First-principles data

Calculations on RbRhSe2 (R-3m) with LDA (remark: doubtful: it includes the strain energy of another functional's geometry) yield an E_f of -0.7 eV atom⁻¹.
Calculations on wurtzite ZnS (P63mc) with GGA-PBEsol yield an average volume per atom of 19 Å^3/atom. As measured, it has a volume of 19.81 Å³/atom (diffraction).
Calculations on Ca₂BiI (P4/mmm, no. 123) with r²SCAN yield an average volume per atom of 34 Å^3/atom.
With GGA-PBEsol, we obtain for MgCu₃S₃Te (P3m1, no. 156) a density of states within about 0.4 eV of the Fermi energy of 0.632 states/eV per atom.
Calculations on PdCo₆ (C2/m, no. 12) with r²SCAN-L yield a calculated electronic band gap of 0.0 eV.
Calculations on chalcopyrite silver aluminum disulfide (I4̄2d, no. 122) (+4.5% [110]/[001] shear strain) with r²SCAN yield a mh* (harmonic average over directions) of 0.993 m0, a total energy per atom referenced to zero strain of 3.304 meV/atom and a tangential stress of 1.132 GPa.
Calculations on WMo₆ (C2/m, no. 12) with r²SCAN yield an average volume per atom of 16 Å^3/atom.
With r²SCAN+D4, we obtain for HgO (mercury oxide) (P3₂21, no. 154) (-1.5% (101̄0) biaxial strain) a CBM effective mass of 1.85 m0.
With r²SCAN, we obtain for a two-dimensional structure of WSnSeS₃ an average nearest-neighbor distance ⟨dNN⟩ of 2.467 Å, a thickness t measured between outermost atomic centres of 3.251 Å, a unit-cell edge length a of 3.347 Å, a unit cell dimension b of 6.423 Å and an average distance from the Sn site to its 6 nearest neighbors of 2.718 Å.
With PBEsol+D3(BJ), we obtain for SrCaSe₄ (C2/m, no. 12) a density of states within about 0.2 eV of the Fermi energy of 0.441 states/eV per atom.
Calculations on SrY₂F₈ (P4/mmm, no. 123) with r²SCAN (remark: doubtful) yield a mh* (harmonic average over directions) of 2.728 m0.
With PET-OMAD-S (machine-learned potential), we obtain for ZnRhTe (F4̄3m, no. 216) (-2.4% (110) biaxial strain) a total energy per atom referenced to zero strain of 7.058 meV/atom and a half-trace of the in-plane stress tensor (compression negative) of -2.806 GPa.